First-principles data

Calculations on cubic YNiSb in F-43m (temperature: 300) with Boltzmann equation in PET-MAD, on a structure that the potential relaxed and DFT didn't yield a coherence fraction κ$_C$/κ$_L$ at 300 K (MLIP, BTE) of 1.61 %, a Γ$_{4ph}$/Γ$_{total}$ of heat-carrying modes (300 K, BTE, ML potential) of 7.8 %, a phonon mean free path at which the normalized cumulative κ$_L$ reaches 0.5 (BTE with an MLFF, T = 300 K) of 20.0 nm, a phonon thermal conductivity along a at 300 K from the BTE with MLIP force constants of 6.93 W/m-K, a κ$_{ph}$,b (300 K, MLIP + BTE) of 6.93 W/m-K and a phonon thermal conductivity along the c axis at 300 K from the BTE with an ML potential of 6.93 W/m-K. In the lab, it shows a thermal conductivity of 2.3 W/(m K) (300 K, lattice part).
Calculations on tetragonal TiSiAs in P4/nmm (spin-orbit: if heavy) with phonons alone in r2SCAN, at 300 K yield a resistivity due to phonon scattering at 300 K, calculated with the r2SCAN functional and any correction for spin-orbit interaction of 22.25 μΩ-cm and an electronic mean free path ℓ at T = 300 K from r²SCAN, with any spin–orbit coupling correction included of 7.6 nm.